Simulation summary

O3SnSr (No. 127), using the CaSnO3 cell parameters by HSE06+BSE -> reflectance (589 nm) 11.17 %, n(589 nm) 2.004
ordered TaPdAl0.5In0.5 (No. 115) by RPA@r2SCAN -> ΔHf -0.19 eV atom⁻¹
AlSi2Y (No. 164) by DFT (LDA) -> lowest ω_opt(Γ) (< 0 if imaginary) 99.51 1/cm
MoN2Zn (No. 186) by DFT-PBEsol -> near-Fermi-level density of states (DOS, window half-width ≈ 0.2 eV) 0.038 states/eV per atom
I2Sn (No. 62) by evGW@r2SCAN -> theoretical Eg^dir 3.170 eV [experimental value: I2Sn (layered 2H-PbI2 type (1T) monolayer, P-3m1): band gap 2.94 eV (monolayer, film, scanning tunnelling spectroscopy)]
MgMoZr2 (No. 123), +2.25% axial strain in the [001] direction by DFT-HSE06 -> near-Fermi-level density of states (DOS, window half-width ≈ 0.2 eV) 0.690 states/eV per atom, ⟨vF⟩ 3.979 10⁵ m/s
AlLaS3 (No. 167), +3% axial strain in the [1-100] direction by DFT-HSE06 -> avg. transverse strain εT -0.876 %
Ba2S2Te2Zr (No. 139), uniaxial [001] strain of +3%, laterally clamped by DFT-HSE06 -> theoretical Eg^dir 0.666 eV, strain energy 5.210 meV per atom, σ (uniaxial, tension positive) 1.777 GPa
CoFe2Ge8Ni (No. 71), -1.6% equibiaxial strain in (010) by DFT-HSE06 -> total magnetic moment per atom 0.14 μB/atom
NiPd2Sc4Zn (No. 166) by DFT-PBEsol -> near-Fermi-level density of states (DOS, window half-width ≈ 0.2 eV) 0.741 states/eV per atom, VRH shear modulus G 34.41 GPa, VRH Young's modulus 93.61 GPa, C11 165.6 GPa, C12 89.75 GPa, C13 80.14 GPa
CsO4Rb2Tc (No. 121) by MACE-MPA-0 (machine-learned potential) -> C44 5.95 GPa, Poisson's ratio (Hill) 0.378, vL (polycrystal) 2.738 km s⁻¹, isotropic aggregate VS 1.212 km s⁻¹, elastic Debye temperature θD 142.9 K
scheelite-type PbWO4 (I41/a) by LC-ωPBE -> theoretical energy band gap 9.22 eV [experimental value: band gap 3.9 eV (scheelite)]
Co5MoTiW (No. 38) by DFT-PBEsol -> density ρ 10.85 g/cm^3, nearest-neighbor distance averaged over all atoms 2.457 Å, lattice parameter along the a axis 4.146 Å, b lattice parameter 5.173 Å, lattice parameter c 8.884 Å, avg. NN distance at the Ti site (12 neighbors) 2.584 Å
AlNb3Ni2Ru6 (No. 71) by DFT-HSE06 -> mean atomic volume 14.0 Å³/atom
NdAlSi2 (P-3m1), +1.6% biaxial strain in the (0001) plane by HISS -> theoretical energy band gap 0.00 eV
ScPt2Cd (P4/mmm), on the lattice of ScPt2Zn by DFT (LDA) -> near-Fermi-level density of states (DOS, window half-width ≈ 0.2 eV) 0.261 states/eV per atom, ⟨vF⟩ 7.582 10⁵ m/s
IrSnTe4 (No. 10) by rVV10 -> near-Fermi-level density of states (DOS, window half-width ≈ 0.2 eV) 0.410 states/eV per atom
CaSnZn2O4 (Imm2) by HSE06+D3(BJ) -> theoretical Eg^dir 2.038 eV
YbRuO3 (Pnma) by MACE-MPA-0 (machine-learned potential) -> mean atomic volume 11.2 Å³/atom
WBO4 (I-4) by DFT-PBEsol -> ΔHf -1.95 eV atom⁻¹
Al2Sc3Ga2N7 (I4mm) by MS0 (remark: doubtful: it includes the strain energy of another functional's geometry) -> ΔHf -1.20 eV atom⁻¹
Fe2Ni3O8V (No. 166) by PBE+U -> lattice parameter along the a axis 5.949 Å, lattice parameter c 14.58 Å
Al2CdTe4 (No. 111) by DFT (LDA) -> mean atomic volume 30.6 Å³/atom
ordered Al0.5Ga0.5N (No. 166) by DFT-r2SCAN -> density ρ 5.868 g/cm^3, nearest-neighbor distance averaged over all atoms 2.052 Å, lattice parameter along the a axis 2.922 Å, lattice parameter c 14.32 Å, avg. NN distance at the Al site (6 neighbors) 2.037 Å